| compound | space group | case | theory | remark | result | experimental value |
|---|---|---|---|---|---|---|
| Pb<sub>3</sub>S<sub>2</sub>Se<sub>4</sub>Sn<sub>3</sub> | C2, monoclinic | +1% (010) biaxial strain | AM05 | - | V/N 26.8 Å3/atom | - |
| AlGa<sub>3</sub>La | I4mm, tetragonal | - | MACE-MPA-0 (machine-learned potential) | - | lowest zone-centre optic mode frequency (negative when imaginary) 33.79 cm⁻¹ | - |
| BrClHfS<sub>2</sub> | P1, triclinic | - | DFT-LDA | doubtful: it includes the strain energy of another functional's geometry | energy relative to the composition-weighted average of HfS<sub>2</sub>Br<sub>2</sub> and HfS<sub>2</sub>Cl<sub>2</sub> in their P-1 forms 4.033 meV/atom | - |
| Se<sub>3</sub>TeVW | P3m1, trigonal | at the lattice parameters of TaWSe<sub>3</sub>Te | rVV10 | - | net magnetization 0.15 Bohr magnetons per atom | - |
| Ag<sub>3</sub>AlSn<sub>2</sub>Sr<sub>6</sub> | C2, monoclinic | under uniaxial strain of +2% in the [001] direction, other dimensions fixed | SevenNet-0 (machine-learned potential) | - | energy difference ΔE with respect to the unstrained lattice 1.967 meV/atom; σ (uniaxial, tension positive) 0.906 GPa | - |
| AlGaPd | P-6m2, hexagonal | - | DFT (PBEsol) | - | density 7.399 g/cm^3; mean nearest-neighbour (NN) spacing 2.602 Å; a-axis length 4.335 Å; c-axis lattice parameter 2.801 Å; average distance from the Al site to its 14 nearest neighbors 2.858 Å | - |
| fluorite-type CoSi<sub>2</sub> | Fm-3m, cubic | under uniaxial strain of -3% in the [111] direction, other dimensions fixed | r2SCAN meta-GGA | - | phonon-limited basal-plane resistivity at 300 K 8.441 μΩ·cm; c-axis ρ<sub>e</sub>-ph at 300 K 8.368 μΩ·cm; λ 0.382; electronic mean free path ℓ at 300 K 11.61 nm | unstrained CoSi2 (Fm-3m): resistivity = 15 μΩ cm (single crystal, 298 K, high residual resistivity from defects); unstrained CoSi2 (fluorite, Fm-3m): resistivity = 15 μΩ cm (298 K, approximate) |
| H<sub>2</sub>HfTe | R3m, rhombohedral | - | PET-OMAD-S (machine-learned potential) | - | V/N 13.2 Å3/atom | - |
| HfN<sub>4</sub>Nb<sub>2</sub>W | Pmm2, orthorhombic | - | PBEsol+DMFT | - | theoretical band gap E<sub>g</sub> 0.00 eV | - |
| wurtzite BP | - | -0.8% uniaxial deformation along [0001] | r2SCAN meta-GGA | - | energy difference ΔE with respect to the unstrained lattice 1.201 meV/atom; σ (uniaxial, tension positive) -3.936 GPa | - |
| ordered ZnSn<sub>0.5</sub>Si<sub>0.5</sub>O<sub>3</sub> | R3, rhombohedral | +3.6% (11-20) biaxial strain, out-of-plane dimension fixed | CHGNet 0.3.0+D3(BJ) (machine-learned potential) | - | energy difference ΔE with respect to the unstrained lattice 31.16 meV/atom; average in-plane stress (σ<sub>xx</sub> + σ<sub>yy</sub>)/2 (tensile > 0) 12.54 GPa | - |
| CaIn<sub>2</sub>P<sub>2</sub> | R-3m, rhombohedral | - | HSE06 hybrid DFT | - | theoretical band gap E<sub>g</sub> 1.07 eV | - |
| alpha-O<sub>5</sub>V<sub>2</sub> | Pmmn, orthorhombic | +3% (100) biaxial strain | r2SCAN+D3(BJ) | - | V/N 12.9 Å3/atom | unstrained O5V2 (Pmmn): volume = 12.80 Å³/atom (292 K, diffraction) |
| CuKNa<sub>4</sub>O<sub>2</sub>Se | P4/mmm, tetragonal | - | evGW0@r2SCAN | - | theoretical band gap E<sub>g</sub> 3.55 eV | - |
| AgNiY | Cmcm, orthorhombic | - | DFT (PBEsol) | - | lowest zone-centre optic mode frequency (negative when imaginary) 92.91 cm⁻¹; λ 0.279; electronic mean free path ℓ at 300 K 6.931 nm | - |
| ordered Ga<sub>1.5</sub>Al<sub>0.5</sub>NSb | Cm, monoclinic | - | PET-OMAD-S (machine-learned potential) | without LO-TO splitting | highest optical phonon frequency at Γ 893 cm⁻¹ | - |